DFT results

Q: What does SevenNet-l3i5 (machine-learned potential) give for monoclinic C<sub>2</sub>Nb<sub>2</sub>Sr (P2/m) ((010) biaxial strain, ε = -1%)?
A: The volume per atom is 17.7 Å^3/atom.

Q: What does rVV10 give for rhombohedral BiSbSe<sub>4</sub>Sn (R3m)?
A: The volume per atom is 28.9 Å^3/atom.

Q: What does MACE-MPA-0+D3(BJ) (machine-learned potential) give for moschelite (HgI) (I4/mmm) (-0.75% uniaxial deformation along [100])?
A: The volume per atom is 36.2 Å^3/atom.
Experiment gives unstrained HgI (I4/mmm) a volume of 35.39 Å³/atom (diffraction).

Q: What does PET-OMat-S (machine-learned potential) give for Sr2ZrTiO6 (I4/m) (-3% biaxial strain in the (110) plane)?
A: The volume per atom is 12.7 Å^3/atom.